Calculated properties

rubidium aluminate [P41212]
functional: PBE
E_f: -2.51 eV atom⁻¹

CaCo2Si2 [I4/mmm]
functional: the RPA on formation and cohesion (on PBEsol's orbitals)
E_coh (RPA): 4.29 eV atom⁻¹

CuPd2F6 [P21/c], double counting: following, kelvin: 600
functional: PBEsol+DMFT at 600 K, paramagnetic
largest long-lived local moment of the paramagnet along a single axis from dynamical mean-field theory: 1.9 μ_B
largest DMFT instantaneous on-site magnetic moment (z component): 1.89 μ_B

Fe2SiO5 [I41/amd]
functional: r2SCAN+U
mass density: 4.04 g/cc

niobium tetrabromide [C2/m]
functional: HSE06+D3
calculated VBM–CBM gap: 1.75 eV

PbNb(BF4)F6 [P1]
functional: r2SCAN+rVV10
mass density: 4.48 g/cc
formation energy ΔEcp relative to the most competing phases: 32 meV/atom
cohesive energy per atom: 5.05 eV atom⁻¹

La2Mn2O7 [Cmc21]
functional: r2SCAN
remark: the magnetic order is undecided
magnetization M: 0.00 μB/atom

NaAlH4 [I41/a]
functional: HSE06
E_f: -0.17 eV atom⁻¹
observed: formation enthalpy -115.5 kJ/mol (298 K)

NaPbLaO4 [Pmc21]
functional: r2SCAN
B0: 95 GPa

Na2MnGeO4 [Pc]
functional: r2SCAN+rVV10
mass density: 3.62 g/cc
formation energy ΔEcp relative to the most competing phases: 12 meV/atom
cohesive energy per atom: 4.62 eV atom⁻¹

CdAl2SeS3 [P1]
functional: HSE06
calculated lowest direct bandgap: 3.68 eV

LiLuGeO4 [Imma]
functional: r2SCAN
volume per atom: 11.4 Å^3/atom

PbMnI4 [P2/m]
functional: r2SCAN+U+rVV10
volume per atom: 38.2 Å^3/atom

Cs18Cu5O6Te6 [P1]
functional: r2SCAN
E_f: -1.13 eV atom⁻¹

CoFeO(AsO4) [C2/c]
functional: r2SCAN
magnetization M: 0.00 μB/atom

InSiS3 [Fdd2], non-spin-polarized
functional: r2SCAN
volume per atom: 21.5 Å^3/atom

LaNb2VO6 [Amm2]
functional: the Wannier-Mott model (on r2SCAN's masses and permittivity)
remark: by the Wannier-Mott model
calculated electron–hole binding energy counted in the optical gap E_opt: 0.11 eV

Sr2NiH4 [C2/m]
functional: r2SCAN
magnetization M: 0.00 μB/atom

PaUO5 [Pmma]
functional: r2SCAN+rVV10
magnetization M: 0.00 μB/atom

Na2FeTeO6 [P1]
functional: r2SCAN+U
volume per atom: 12.2 Å^3/atom

manganese aluminum germanide [I4/mmm]
functional: r2SCAN
mass density: 5.44 g/cc
formation energy ΔEcp relative to the most competing phases: 126 meV/atom
cohesive energy per atom: 3.66 eV atom⁻¹
D(EF): 0.51 per eV per atom
observed: MnAlGe (tetragonal, P4/nmm): density 5.65 g/cm³

Pa2Ru3Ga [R-3m]
functional: r2SCAN
volume per atom: 17.5 Å^3/atom

bismuth oxysulfide [Pnnm]
functional: G0W0 with spin-orbit coupling
calculated VBM–CBM gap: 1.33 eV

Ca3FeIrO6 [R-3c]
functional: r2SCAN
mass density: 5.87 g/cc
formation energy ΔEcp relative to the most competing phases: 54 meV/atom
cohesive energy per atom: 5.51 eV atom⁻¹

B2 ScCo, (110) surface
functional: r2SCAN
specific surface energy: 1.98 J/m^2

ZrIrSb [F-43m]
functional: HSE06
calculated VBM–CBM gap: 2.09 eV
observed: optical gap 1.9 eV (diffuse reflectance)

β-BaZn2As2 [I4/mmm]
functional: the RPA on formation and cohesion (on PBEsol's orbitals)
E_coh (RPA): 2.69 eV atom⁻¹

CaPb(CN2)2 [R-3m]
functional: r2SCAN+rVV10
magnetization M: 0.00 μB/atom

RbV2OTe2 [P4/mmm]
functional: r2SCAN
maximum on-site magnetic moment: 1.67 μ_B
saturation magnetic polarisation Js: 0.00 T
absolute DOS spin polarization at EF: 0.0 %
lowest energy among non-FM spin configurations, referenced to FM: -184 meV per magnetic atom

Ag2HgO2 [C2/c]
functional: HSE06
magnetization M: 0.00 μB/atom

Cr2ReB [Cmcm]
functional: r2SCAN
volume per atom: 10.6 Å^3/atom

PbF3 [R-3m]
functional: r2SCAN
mass density: 7.45 g/cc
formation energy ΔEcp relative to the most competing phases: 49 meV/atom
cohesive energy per atom: 3.63 eV atom⁻¹